DFT results

compound; symmetry; system; theory; remark; result; measured
trigonal ZrV₂SSe₅; P3m1, No. 156; -3.6% biaxial strain in the (0001) plane, other dimensions held; PBE+D3(BJ); -; net moment 0.15 μB per atom; -
orthorhombic Ag₄Mn₂O₅; Fddd, No. 70; -; r²SCAN; -; net moment 0.00 μB per atom; -
monoclinic Bi₂Sb₂P₃Br₃; Cm, No. 8; on the lattice of Bi2Sb2P3I3; r²SCAN; -; density of states within about 0.2 eV of the Fermi level 0.288 states/eV per atom; -
trigonal WHf₃Se₂Te₆; P3m1, No. 156; -; DFT-LDA; -; density of states within about 0.4 eV of the Fermi level 0.433 states/eV per atom; -
defect chalcopyrite CdGa₂Se₄; -; +1.5% biaxial strain in the (110) plane, other dimensions held; r²SCAN; -; mean electron mass 0.16 electron masses; unstrained CdGa2Se4 (I-4): electron mass = 0.14 m_e (single crystal, 13 K, analysis of measured exciton spectra)
cubic Ba₂ZrTiO₆; Fm3̄m, No. 225; -; GGA-PBEsol; -; volume 13.6 Å³ per atom; -
rhombohedral NaBiS₂; R3̄m, No. 166; +1.6% biaxial strain in the (0001) plane; GGA-PBEsol; -; strain normal to the (0001) plane -1.403 %; -
monoclinic Cu₃In₂AlO₆; C2/m, No. 12; +1.5% biaxial strain in the (010) plane; GGA-PBEsol; doubtful; hole mass (harmonic mean over directions) 1.291 m_e; -
trigonal Ge₂SbGaTe₅; P3m1, No. 156; +3% biaxial strain in the (0001) plane; rev-vdW-DF2; -; strain normal to the (0001) plane -3.705 %; -
4H-SiC; P63mc; +2.4% uniaxial strain along [1-100]; MACE-MPA-0 (machine-learned potential); without LO-TO splitting; top optical phonon 871 cm⁻¹; unstrained SiC (3-layer polytype, F-43m): highest zone-centre phonon = 795 cm⁻¹ (Raman)
HfWTi2O8; Cmmm; -; optB88-vdW; -; "density of states within about 0.4 eV of the Fermi level 0.463 states/eV per atom; spin polarisation near the Fermi level 34.52 %; largest spin moment on one atom 0.798 μB"; -
In3Ga4N2As5; R3m; -; PET-OMAD-S (machine-learned potential); -; bulk modulus 71 GPa; -
hexagonal HfNb₅N₆; P6̄m2, No. 187; -1.2% uniaxial strain along [11-20]; GGA-PBEsol; -; mean transverse strain 0.293 %; -
trigonal HfTe₂; P3̄m1, No. 164; -; optB88-vdW; -; volume 31.7 Å³ per atom; -
InGa2N3; P63/mcm; -; rev-vdW-DF2; doubtful; lattice constant c 7.194 Å; -
tetragonal BaCaTi₂O₆; P4/mmm, No. 123; -1.6% uniaxial strain along [110]; CHGNet 0.3.0 (machine-learned potential); -; volume 12.4 Å³ per atom; -
TiN; -; -; SevenNet-l3i5 (machine-learned potential); -; "longitudinal speed of sound in a polycrystal 9.444 km/s; transverse speed of sound in a polycrystal 5.119 km/s; elastic Debye temperature 800.1 K"; longitudinal speed of sound = 9.4 km/s (Brillouin scattering), transverse speed of sound = 5.72 km/s (Brillouin scattering), Debye temperature = 636 K (B1, calorimetric, computed per mole of metal atoms only, low-temperature specific heat)
trigonal Zn₂GeSe₃; P3m1, No. 156; -; HSE06@PBE; -; theoretical smallest direct gap 1.949 eV; -
hexagonal Co₂PtNiAs₂; P6̄2m, No. 189; -; DFT-LDA; doubtful; density of states within about 0.4 eV of the Fermi level 0.781 states/eV per atom; -
monoclinic W₂Re₂S₃Te₅; Pm, No. 6; -; rev-vdW-DF2; -; mean distance from the Re site to its 6 nearest neighbours 2.616 Å; -
monoclinic TaMnGe₄; C2/m, No. 12; +2.4% uniaxial strain along [010]; GGA-PBEsol; -; volume 14.9 Å³ per atom; -
GdCu; Pm-3m; -; GGA-PBE; -; net moment 3.57 μB per atom; -
orthorhombic W₂MoSi₆; Fmmm, No. 69; +0.8% uniaxial strain along [010]; PET-OMAD-S (machine-learned potential); -; "energy relative to the unstrained cell 1.239 meV/atom; uniaxial stress, positive in tension 3.646 GPa"; -
monoclinic CrCo₂NiB₄; Pm, No. 6; -; GGA-PBEsol; -; mean distance from the Cr site to its 7 nearest neighbours 2.141 Å; -
trigonal MgCd₃S₂Se₂; P3m1, No. 156; -; PBE+D3(BJ); -; hole mass (harmonic mean over directions) 0.316 m_e; -
orthorhombic BaSrZr₂O₆; Amm2, No. 38; +2% biaxial strain in the (001) plane; rigid-ion Morse (force field); doubtful; volume 14.9 Å³ per atom; -
orthorhombic SnSi₂CGe₂; Imm2, No. 44; -1% biaxial strain in the (001) plane; GGA-PBEsol; -; theoretical band gap 0.00 eV; -
rhombohedral Nb₂Si₃C₅; R3m, No. 160; -; MACE-MPA-0 (machine-learned potential); -; bulk modulus 186 GPa; -
LaLuGa2O6; P4/mmm; -; r²SCAN; -; hole mass (harmonic mean over directions) 0.888 m_e; -
hcp Cd; P63/mmc; -; r2SCAN+SOC; -; volume 22.0 Å³ per atom; volume = 21.59 Å³/atom (diffraction)
hexagonal Y₂OTe₂; P6̄m2, No. 187; -; r²SCAN; -; energy of formation -2.15 eV per atom; -
rhombohedral CdSnO₃; R32, No. 155; -1.5% biaxial strain in the (11-20) plane; GGA-PBE; -; strain normal to the (11-20) plane 1.494 %; -